First-principles data

Ga3Ni2 (P-3m1) by r2SCAN -> electronic density of states near the Fermi level (within about 0.2 eV) 0.259 states/eV per atom
hcp Li, -3% uniaxial strain along [0001] by r2SCAN -> electronic density of states near the Fermi level (within about 0.2 eV) 0.447 states/eV per atom, average Fermi velocity 8.393 10⁵ m/s, Drude ħω_p (rms average over x, y and z) 6.747 eV, intraband plasma frequency ωp (E ∥ ab) 6.620 eV, intraband plasma frequency ωp (E ∥ c) 6.994 eV, product of resistivity and electron mean free path, averaged over directions 9.912 10⁻¹⁶ Ω m²; vs experiment: unstrained Li (Im-3m): plasma energy 6.4 eV (Drude fit to optical data), plasma energy 6.4 eV (by fitting optical data)
TiVC2 (P4/mmm) by MS2 -> electronic density of states near the Fermi level (within about 0.2 eV) 0.398 states/eV per atom, average Fermi velocity 4.685 10⁵ m/s
AgCd (Pm-3m) by WC -> electronic density of states near the Fermi level (within about 0.2 eV) 0.250 states/eV per atom, average Fermi velocity 14.61 10⁵ m/s, Drude ħω_p (rms average over x, y and z) 9.249 eV, product of resistivity and electron mean free path, averaged over directions 8.854 10⁻¹⁶ Ω m²